First-principles data

With LAK, we obtain for Ge2 Ni3 Pd1 Si2 (Pm) (at 5 GPa) a N(E) within ~0.2 eV of E$_{F}$ of 0.249 states/eV per atom.
With r²SCAN, we obtain for a sheet of PtO2 a directional harmonic mean hole mass ⟨1/m$_{h}$*⟩⁻¹ of 2.798 m_e and a mean 2D Young's modulus of 141.3 N/m.
Calculations on YSc$_{2}$InN$_{4}$ (yttrium scandium indium nitride) (P4/mmm) with r2SCAN0 yield a calculated minimum direct energy gap of 2.396 eV.
With LDA, we obtain for iron palladium (R-3m) (-2% biaxial strain in the (10-10) plane) a mean atomic volume of 12.6 Å^3/atom.
Calculations on Al1 As1 Ga3 N3 (P3m1) with GGA-PBE yield a N(E) within ~0.2 eV of E$_{F}$ of 0.099 states/eV per atom.
Experimentally, Bi2Te3 (R-3m) has a volume of 33.87 Å³/atom (diffraction). With PBEsol+D3(BJ), we obtain for dibismuth tritelluride (R-3m) a mean atomic volume of 32.6 Å^3/atom.
Calculations on C1 Ca4 I2 S1 (C2/m) with GGA-PBE yield a frequency of the lowest Γ-point optical mode (negative values denote imaginary frequencies) of 60.16 cm⁻¹.
With r²SCAN, we obtain for PbHgS2 (P-4m2) a m$_{e}$* of 0.28 m_e.